DFT results

| compound | symmetry | system | observed | theory | result |
|---|---|---|---|---|---|
| Mg₂HgZnSe₃S | Cm | at 4.5 GPa | - | HSE06 | lattice constant a 8.146 Å; lattice constant b 8.181 Å; lattice constant c 6.953 Å; density 5.146 g/cm³; mean distance to the nearest neighbour 2.400 Å; shortest distance from Se to its first shell of neighbours 2.416 Å |
| RhAl2Cu2 | P4/m | - | - | PBEsol | lattice constant a 6.213 Å; lattice constant c 3.347 Å; density 7.298 g/cm³; mean distance to the nearest neighbour 2.546 Å; shortest distance from Cu to its first shell of neighbours 2.528 Å; longest distance from Cu to its first shell of neighbours 2.856 Å |
| Sc₆In₂N | Fm3̄m | - | - | PBEsol | lattice constant a 8.909 Å; density 4.822 g/cm³; mean distance to the nearest neighbour 2.391 Å |
| InGeP | P63mc | -1.5% biaxial strain in the (11-20) plane | - | PBEsol | lattice constant a 3.631 Å; lattice constant c 10.75 Å; density 5.818 g/cm³; mean distance to the nearest neighbour 2.580 Å; shortest distance from In to its first shell of neighbours 2.849 Å; longest distance from In to its first shell of neighbours 3.089 Å |
| Ca₂Pd₃AgGa₄ | P4̄m2 | -0.5% biaxial strain in the (001) plane | - | r2SCAN | lattice constant a 4.170 Å; lattice constant c 10.98 Å; density 6.837 g/cm³; mean distance to the nearest neighbour 2.662 Å; shortest distance from Ga to its first shell of neighbours 2.498 Å; longest distance from Ga to its first shell of neighbours 2.577 Å |
| Pd₅Ag₂Cu₂Sn₃ | Imm2 | - | - | r2SCAN | lattice constant a 3.992 Å; lattice constant b 11.95 Å; lattice constant c 8.201 Å; density 10.45 g/cm³; mean distance to the nearest neighbour 2.731 Å; shortest distance from Ag to its first shell of neighbours 2.761 Å |
| HfZrAg₈ | C2/m | +3.6% uniaxial strain along [100] | - | r2SCAN | lattice constant a 5.300 Å; lattice constant b 14.47 Å; lattice constant c 5.153 Å; density 10.31 g/cm³; mean distance to the nearest neighbour 2.865 Å; shortest distance from Zr to its first shell of neighbours 2.899 Å |
| Y₄SnTe₄ | C2/m | - | - | r2SCAN | lattice constant a 14.63 Å; lattice constant b 4.380 Å; lattice constant c 10.76 Å; density 5.477 g/cm³; mean distance to the nearest neighbour 3.081 Å; β of the conventional cell 120.1 ° |
| V₂MoO₈ | Cmm2 | - | a = 3.62, b = 19.4, c = 4.13 Å (diffraction, on the paper's own axes) | r2SCAN | lattice constant a 3.655 Å; lattice constant b 19.21 Å; density 3.783 g/cm³; mean distance to the nearest neighbour 1.729 Å; longest distance from Mo to its first shell of neighbours 1.902 Å |
| Mn₅Co₆Si | Immm | +3% biaxial strain in the (001) plane | - | PBEsol | lattice constant a 4.071 Å; lattice constant b 5.771 Å; lattice constant c 11.63 Å; density 7.978 g/cm³; mean distance to the nearest neighbour 2.406 Å; shortest distance from Si to its first shell of neighbours 2.397 Å |
| Cu4Ge2TeSSe4 | Cm | -1% biaxial strain in the (010) plane | - | HSE06 | lattice constant a 6.812 Å; lattice constant b 11.92 Å; lattice constant c 12.93 Å; density 5.535 g/cm³; mean distance to the nearest neighbour 2.363 Å; shortest distance from Te to its first shell of neighbours 2.533 Å |
| epsilon-In₂S₃ | - | +0.75% uniaxial strain along [0001] | unstrained In2S3 (R-3c): a = 6.561, c = 17.57 Å (diffraction); unstrained In2S3 (β, I41/amd): density 4.61 g/cm³ | HSE06 | lattice constant a 6.573 Å; lattice constant c 17.80 Å; density 4.875 g/cm³; mean distance to the nearest neighbour 2.562 Å; shortest distance from S to its first shell of neighbours 2.562 Å; longest distance from S to its first shell of neighbours 2.709 Å |
| PdNb₂Se₆ | C2/m | -0.5% biaxial strain in the (100) plane | - | r2SCAN+D3(BJ) | lattice constant a 12.53 Å; lattice constant b 3.364 Å; lattice constant c 10.39 Å; density 6.460 g/cm³; mean distance to the nearest neighbour 2.524 Å; shortest distance from Se to its first shell of neighbours 2.449 Å |
| Mg₆Zn₃HgS₂Te₈ | Cm | -1% biaxial strain in the (100) plane | - | HSE06 | lattice constant a 36.45 Å; lattice constant b 4.359 Å; lattice constant c 7.550 Å; density 4.516 g/cm³; mean distance to the nearest neighbour 2.636 Å; shortest distance from Mg to its first shell of neighbours 2.433 Å |
| In₄TeSeS₂ | P1 | Cm order with 30% unlike pairs | - | HSE06+D3 | lattice constant a 4.027 Å; lattice constant b 6.961 Å; lattice constant c 8.924 Å; density 5.017 g/cm³; mean distance to the nearest neighbour 2.608 Å |
| Fe₆BSi₂ | P6̄2m | +3% biaxial strain in the (0001) plane | - | r2SCAN | lattice constant a 6.339 Å; lattice constant c 2.838 Å; density 6.760 g/cm³; mean distance to the nearest neighbour 2.279 Å; shortest distance from Fe to its first shell of neighbours 2.099 Å; longest distance from Fe to its first shell of neighbours 2.838 Å |
| Ti₈CoIr | P2₁/m | - | - | r2SCAN | lattice constant a 7.147 Å; lattice constant b 3.066 Å; lattice constant c 14.30 Å; density 6.718 g/cm³; mean distance to the nearest neighbour 2.617 Å; β of the conventional cell 90.09 ° |
| RuCoSi₄ | R3̄m | - | - | r2SCAN | lattice constant a 3.776 Å; lattice constant c 39.80 Å; density 5.521 g/cm³; mean distance to the nearest neighbour 2.331 Å; shortest distance from Si to its first shell of neighbours 2.244 Å; longest distance from Si to its first shell of neighbours 2.673 Å |
| NiCuAl2 | Imm2 | +1% biaxial strain in the (001) plane | - | r2SCAN | lattice constant a 2.773 Å; lattice constant b 7.881 Å; lattice constant c 4.691 Å; density 5.708 g/cm³; mean distance to the nearest neighbour 2.497 Å; shortest distance from Al to its first shell of neighbours 2.492 Å |
| C₁₇H₁₅NO₄ | P1 | - | a = 6.472, b = 7.728, c = 7.996 Å (single crystal, 293.15 K, single-crystal X-ray diffraction, on the paper's own axes) | HSE06+D3 | lattice constant a 6.178 Å; lattice constant b 7.642 Å; lattice constant c 8.021 Å; density 1.405 g/cm³; mean distance to the nearest neighbour 1.122 Å; shortest distance from O to its first shell of neighbours 0.974 Å |
| TiSe | Pnma | - | a = 6.462, b = 3.494, c = 6.222 Å (X-ray diffraction, on the paper's own axes) | r2SCAN | lattice constant a 6.466 Å; lattice constant b 3.482 Å; lattice constant c 6.242 Å; density 5.995 g/cm³; mean distance to the nearest neighbour 2.535 Å |
| V₂S₅ | P2₁/m | -0.5% uniaxial strain along [010] | unstrained V2S5 (phase not stated): density 3 g/cm³ (specific gravity) | r2SCAN+D3(BJ) | lattice constant a 7.514 Å; lattice constant b 4.444 Å; lattice constant c 8.397 Å; density 3.108 g/cm³; mean distance to the nearest neighbour 2.149 Å; shortest distance from V to its first shell of neighbours 2.027 Å |
| Hf2CoIn | P4/mmm | spins ferromagnetic | - | PBEsol | lattice constant a 3.015 Å; lattice constant c 7.945 Å; density 12.21 g/cm³; mean distance to the nearest neighbour 2.771 Å |
| InGa₅PSb₅ | P3m1 | - | - | r2SCAN | lattice constant a 4.313 Å; lattice constant c 21.18 Å; density 5.370 g/cm³; mean distance to the nearest neighbour 2.601 Å |
| ScInTe3 | Cmc21 | -3% uniaxial strain along [100] | - | HSE06+D3 | lattice constant a 4.162 Å; lattice constant b 22.24 Å; lattice constant c 7.097 Å; density 5.486 g/cm³; mean distance to the nearest neighbour 2.793 Å; shortest distance from Te to its first shell of neighbours 2.733 Å |
| Ti₂Ni₄ZnAl | P3̄m1 | -1.2% uniaxial strain along [1-100] | - | r2SCAN | lattice constant a 3.960 Å; lattice constant c 7.564 Å; density 6.782 g/cm³; mean distance to the nearest neighbour 2.420 Å; shortest distance from Zn to its first shell of neighbours 2.381 Å; longest distance from Zn to its first shell of neighbours 2.396 Å |
| C | C2/m | - | C (hexagonal, P63/mmc): density 2.25 g/cm³ (293 K) | r2SCAN | lattice constant a 7.045 Å; lattice constant b 2.515 Å; lattice constant c 4.283 Å; density 3.273 g/cm³; mean distance to the nearest neighbour 1.520 Å; β of the conventional cell 105.4 ° |
| CuAgIrBr₆ | R3 | -1.2% biaxial strain in the (0001) plane | - | r2SCAN+D3(BJ) | lattice constant a 6.538 Å; lattice constant c 18.07 Å; density 6.278 g/cm³; mean distance to the nearest neighbour 2.533 Å; shortest distance from Cu to its first shell of neighbours 2.599 Å; longest distance from Cu to its first shell of neighbours 2.609 Å |
| LaNiSn₂ | Cmcm | - | - | r2SCAN | lattice constant a 4.530 Å; lattice constant b 18.30 Å; lattice constant c 4.548 Å; density 7.664 g/cm³; mean distance to the nearest neighbour 2.739 Å |
| TiNbCr2N4 | Pmm2 | at 4.5 GPa | - | r2SCAN | lattice constant a 3.000 Å; lattice constant b 4.248 Å; lattice constant c 5.929 Å; density 6.610 g/cm³; mean distance to the nearest neighbour 2.077 Å; mean distance from the Nb site to its 6 nearest neighbours 2.152 Å |
| PbHg₂Te₃ | P3̄m1 | at 2 GPa | - | r2SCAN | lattice constant a 4.360 Å; lattice constant c 10.61 Å; density 9.419 g/cm³; mean distance to the nearest neighbour 3.054 Å; shortest distance from Te to its first shell of neighbours 3.019 Å; longest distance from Te to its first shell of neighbours 3.162 Å |
| Y₂NiGe₃ | P6/mmm | +3% biaxial strain in the (11-20) plane | - | r2SCAN | lattice constant a 8.309 Å; lattice constant c 4.202 Å; density 6.145 g/cm³; mean distance to the nearest neighbour 2.559 Å; shortest distance from Y to its first shell of neighbours 3.106 Å; longest distance from Y to its first shell of neighbours 3.288 Å |